Simulation summary

Al2As5In4Sb [P3m1]
functional: PBEsol0
computed width of the largest electronic gap close to E_F: 0.494 eV
computed gap between the highest occupied and lowest unoccupied levels: 0.494 eV

1T-Se2Sn
functional: PBEsol
computed width of the largest electronic gap close to E_F: 0.492 eV
computed gap between the highest occupied and lowest unoccupied levels: 0.492 eV
expt.: band gap 1.02 eV

orthorhombic BaSi2, F substituting for Si (site 2 of 3), 1/16 substitution
functional: GW (G0W0@r2SCAN)
computed width of the largest electronic gap close to E_F: 0.734 eV
computed gap between the highest occupied and lowest unoccupied levels: 0.734 eV
expt.: undoped BaSi2 (Pnma): band gap 1.24 eV (diffuse reflectance)

BaIO6Rh [P312], neutral Rh self-interstitial, supercell of 27 atoms
functional: HSE06
computed width of the largest electronic gap close to E_F: 1.604 eV
computed gap between the highest occupied and lowest unoccupied levels: 1.604 eV
net spin magnetization integrated over the cell: 1 Bohr magnetons
maximum local spin moment: 0.512 Bohr magnetons

InAl7As8 [Pmm2], neutral As-on-Al antisite (site 3 of 5), 32-atom cell
functional: HSE06
remark: doubtful
computed width of the largest electronic gap close to E_F: 0.327 eV

BaLaNbO6Zn [P1], S substituting for O (site 3 of 6), 1/24 substitution
functional: r2SCAN
computed width of the largest electronic gap close to E_F: 3.299 eV
computed gap between the highest occupied and lowest unoccupied levels: 3.299 eV

Mg2O4Pd [Imma], neutral O vacancy (next to 3 Mg and 1 Pd), supercell of 56 atoms
functional: RS-DDH
remark: doubtful
computed width of the largest electronic gap close to E_F: 1.516 eV

CaH6LuNa [P-6], neutral Lu-on-Na antisite, supercell of 54 atoms
functional: HSE06
computed width of the largest electronic gap close to E_F: 4.118 eV
computed gap between the highest occupied and lowest unoccupied levels: 0.000 eV

O7P2V [P1]
functional: r2SCAN
remark: doubtful
computed width of the largest electronic gap close to E_F: 2.165 eV

AsGaIn7Sb7 [Cm]
functional: HISS
computed width of the largest electronic gap close to E_F: 0.328 eV
computed gap between the highest occupied and lowest unoccupied levels: 0.328 eV

Cd6Mg2S3Se5 [Cm]
functional: HSE06
computed width of the largest electronic gap close to E_F: 1.952 eV
computed gap between the highest occupied and lowest unoccupied levels: 1.952 eV

CaF2 [Pnma], Ga substituting for Ca, 1 in 8
functional: HISS
computed width of the largest electronic gap close to E_F: 4.392 eV
computed gap between the highest occupied and lowest unoccupied levels: 2.923 eV
net spin magnetization integrated over the cell: 1 Bohr magnetons
maximum local spin moment: 0.289 Bohr magnetons
expt.: undoped CaF2 (fluorite, Fm-3m): band gap 12.0 eV

YAlGeO5 [Pbam], Zn substituting for Al, 1 in 4
functional: r2SCAN+D3(BJ)
computed width of the largest electronic gap close to E_F: 3.647 eV
computed gap between the highest occupied and lowest unoccupied levels: 0.000 eV

B2NiO4 [C2/c]
functional: LAK
remark: not the ground state
computed width of the largest electronic gap close to E_F: 3.016 eV
computed gap between the highest occupied and lowest unoccupied levels: 3.016 eV

As3Ga4In2Sb3 [P31m], Al substituting for In, 1/6 substitution
functional: HISS
computed width of the largest electronic gap close to E_F: 0.699 eV
computed gap between the highest occupied and lowest unoccupied levels: 0.699 eV

chalcopyrite As2SiZn, Br substituting for As, 1/16 substitution
functional: B3PW91
computed width of the largest electronic gap close to E_F: 1.318 eV
computed gap between the highest occupied and lowest unoccupied levels: 1.318 eV
expt.: undoped As2SiZn (chalcopyrite, I-42d): band gap 1.7 eV (300 K, direct)

HfO4Si [I41/amd], vanadium substituting for Hf, V doping level: 12.5%
functional: HISS
computed width of the largest electronic gap close to E_F: 4.662 eV
computed gap between the highest occupied and lowest unoccupied levels: 4.662 eV
net spin magnetization integrated over the cell: 1 Bohr magnetons
maximum local spin moment: 0.950 Bohr magnetons
expt.: undoped HfO4Si (amorphous): band gap 6.0 eV

AgBC4N4 [P-43m], Br substituting for N, 1/16 substitution
functional: HLE17
computed width of the largest electronic gap close to E_F: 2.007 eV
computed gap between the highest occupied and lowest unoccupied levels: 1.746 eV

Al7AsGaP7 [Cm]
functional: optB88-vdW
computed width of the largest electronic gap close to E_F: 1.583 eV
computed gap between the highest occupied and lowest unoccupied levels: 1.583 eV

LuTaO4 [P2/c], S substituting for O (4-fold site), 1 in 16
functional: Hartree-Fock
computed width of the largest electronic gap close to E_F: 12.68 eV
computed gap between the highest occupied and lowest unoccupied levels: 12.68 eV

O4SnSr2 [Cmce], In substituting for Sr, 1/8 substitution
functional: TPSSh
computed width of the largest electronic gap close to E_F: 1.750 eV
computed gap between the highest occupied and lowest unoccupied levels: 0.659 eV
net spin magnetization integrated over the cell: 0.988 Bohr magnetons
maximum local spin moment: 0.354 Bohr magnetons
expt.: undoped O4SnSr2 (Cmce): optical gap 4.6 eV (roughly, at an unstated temperature, by optical absorption)

O8TiV3 [Pm]
functional: r2SCAN0
remark: doubtful
computed width of the largest electronic gap close to E_F: 3.612 eV

stannite-type Cu2S4SnZn, Nb substituting for Sn, 1/4 substitution
functional: HSE06
computed width of the largest electronic gap close to E_F: 0.834 eV
computed gap between the highest occupied and lowest unoccupied levels: 0.834 eV
net spin magnetization integrated over the cell: 1 Bohr magnetons
maximum local spin moment: 0.667 Bohr magnetons

Au2K3P2Rb [Pm]
functional: HSE06
computed width of the largest electronic gap close to E_F: 1.481 eV
computed gap between the highest occupied and lowest unoccupied levels: 1.481 eV

RbReO4 [I41/a], W substituting for Re, 1 in 8
functional: HLE16
computed width of the largest electronic gap close to E_F: 3.320 eV
computed gap between the highest occupied and lowest unoccupied levels: 0.194 eV

Ca3O8V2 [C2/m], Te substituting for vanadium, 1/8 substitution
functional: HSE06
computed width of the largest electronic gap close to E_F: 2.043 eV
computed gap between the highest occupied and lowest unoccupied levels: 2.012 eV
net spin magnetization integrated over the cell: 1 Bohr magnetons
maximum local spin moment: 0.319 Bohr magnetons
expt.: undoped Ca3O8V2 (R3c): optical gap 3.5 eV (fundamental absorption boundary, optical absorption)

O8Ta2Zn3 [C2/c], Co substituting for Ta, 1/4 substitution
functional: DD-RSH-CAM
remark: doubtful
computed width of the largest electronic gap close to E_F: 3.560 eV
expt.: undoped O8Ta2Zn3 (C2/c): band gap 4.5 eV (powder, UV-Vis diffuse reflectance)

MgCu2SiSe4 [Pmn21], Au substituting for Cu, 1 in 8
functional: r2SCAN
computed width of the largest electronic gap close to E_F: 1.409 eV
computed gap between the highest occupied and lowest unoccupied levels: 1.409 eV

Nb2O5 [C2/m], Co substituting for Nb, Co doping level: 12.5%
functional: SCAN0
remark: doubtful
computed width of the largest electronic gap close to E_F: 2.655 eV
expt.: undoped Nb2O5 (U3O8 type): band gap 3.3 eV

AlCuS4Zn2 [I-42m]
functional: PBE0-1/3
computed width of the largest electronic gap close to E_F: 4.474 eV
computed gap between the highest occupied and lowest unoccupied levels: 4.474 eV

Cs2LiMnO4 [Cmc21], F substituting for O (site 2 of 3), 1 in 16
functional: HSE03
computed width of the largest electronic gap close to E_F: 3.238 eV
computed gap between the highest occupied and lowest unoccupied levels: 3.238 eV
net spin magnetization integrated over the cell: 9 Bohr magnetons
maximum local spin moment: 2.455 Bohr magnetons

scheelite-type MoO4Sr [I41/a], Rb substituting for Sr, 1/4 substitution
functional: HSE06
computed width of the largest electronic gap close to E_F: 4.448 eV
computed gap between the highest occupied and lowest unoccupied levels: 0.368 eV
net spin magnetization integrated over the cell: 1 Bohr magnetons
maximum local spin moment: 0.217 Bohr magnetons